Calculated properties

When PtSiS [Pca2_1, no. 29] is calculated with PET-OMAD-S (machine-learned potential) (remark: without LO-TO splitting), the top optical phonon is 436 cm⁻¹.
When an Ag_Sc[0] center in ScPdAuAg [I-4m2, no. 119] (pure-element reservoirs, 32-atom supercell) is calculated with DFT-r2SCAN, the defect formation energy is 2.01 eV.
When a neutral La vacancy in LaAu2Zn2 [I4/mmm] (25-atom cell, from the pure elements) is calculated with DFT-PBEsol, the defect formation energy is 3.70 eV.
We ran MACE-MPA-0 (machine-learned potential) on ordered In0.75Al0.25P0.5Sb0.25As0.25 [Cm, no. 8] and found that its energy of formation is -0.24 eV per atom.
We ran DFT-r2SCAN on RhSn4 [I41/acd] and found that its lattice constant a is 6.292 Å, its lattice constant c is 23.57 Å, its density is 8.228 g/cm³, its mean distance to the nearest neighbour is 2.746 Å and its shortest distance between two atoms is 2.746 Å. Measurements on it find c = 22.8 Å (295 K, X-ray diffraction).
When a V_Mg[0] center (site 3 of 3) in Mg6CoNiO8 [P4/mmm, no. 123] (pure-element reservoirs, 32-atom supercell) is calculated with DFT-r2SCAN (remark: doubtful), the defect formation energy is 6.27 eV.
We ran DFT-r2SCAN on Ti substituting for Zr in Zr2AgSe4 [I41/amd] (1 in 8) and found that its lattice constant a is 7.909 Å, its lattice constant c is 11.19 Å, its mean distance from the doped site to its 6 nearest neighbours is 2.665 Å and its change in volume per atom is -0.744 %.
We ran DFT-PBEsol on the (110) surface of ZrCu2In [Fm-3m] (4.5 Å film) and found that its surface energy is 1.55 J/m².
We ran TASK on a Zn_Ni center (12-fold site) in Ni7As2Te [I4/mmm, no. 139] (dopant: Zn, 14.3%) and found that its density of states within about 0.4 eV of the Fermi level is 0.656 states/eV per atom.
We ran DFT-PBEsol on a Ni_Cu center in BaCuSn [P-6m2, no. 187] (1/8 substitution) and found that its lattice constant a is 4.443 Å, its lattice constant c is 5.047 Å, its mean distance from the doped site to its 3 nearest neighbours is 2.505 Å and its change in volume per atom is -0.606 %.
We ran DFT-PBEsol on Cs2Rb2ZnBi2 [R-3m, no. 166] and found that its volume is 51.0 Å³ per atom.
When CaRhP [I4_1md, no. 109] is calculated with DFT (LDA) (remark: doubtful: it includes the strain energy of another functional's geometry), the energy of formation is -1.07 eV per atom.
We ran DFT-PBEsol on the (110) surface of HfAuCuZn [F-43m] (8.9 Å film) and found that its surface energy is 1.70 J/m².
We ran DFT-HSE06 on a thin (001)-oriented layer of Pd2AuCu2 (approximately 9 Å in thickness, {110}-oriented in the parent tetragonal frame, nickel in place of the outermost palladium) and found that its computed band gap is 0.00 eV.
When a Ru_Co center in CoAg [R-3m, no. 166] (1/16 substitution) is calculated with DFT-r2SCAN (remark: doubtful: it includes the strain energy of another functional's geometry), the substitution energy is 0.06 eV.
When SrRh2Zn(11-20) surface [R-3m, no. 166] (10.9 Å slab) is calculated with GAM, the density of states within about 0.2 eV of the Fermi level is 0.974 states/eV per atom.
We ran HSEsol on ScOF [Fddd, no. 70] and found that its computed widest gap near the Fermi level is 6.609 eV and its computed gap between filled and empty levels is 6.609 eV.
When a Mg_Cd[0] center (site 2 of 5) in ordered Mg0.375Cd0.625S [R3m, no. 160] (periodic cell with 48 atoms) is calculated with DFT (LDA), the computed widest gap near the Fermi level is 1.403 eV and the computed gap between filled and empty levels is 1.403 eV.
When a vanadium substitutional on In (4-fold site) in tetragonal InTe [I4/mcm, no. 140] (1/16 substitution) is calculated with HISS, the net spin moment of the cell is 2 μB.
We ran DFT-PBEsol on K4InGa3S8 [P1] and found that its mean electron mass is 0.35 electron masses.
When Hf2Ti2CrN4 [Cm, no. 8] is calculated with DFT-r2SCAN, the net moment is 0.14 μB per atom.
When a thin (100)-oriented layer of Co3Si (thickness ≈ 8 Å, Rh substituted for the outermost Co) is calculated with DFT-r2SCAN (remark: doubtful), the work function is 4.76 eV.
We ran DFT-r2SCAN on Pu2Rh2In(100) surface [P4/mbm, no. 127] (3.7 Å slab) and found that its density of states within about 0.2 eV of the Fermi level is 1.106 states/eV per atom, its spin polarisation near the Fermi level is 50.02 % and its largest spin moment on one atom is 4.864 μB.
When a C_N center in fluorite-type UN2 (1/32 substitution) is calculated with DFT-r2SCAN, the computed widest gap near the Fermi level is 0.749 eV and the computed gap between filled and empty levels is 0.000 eV.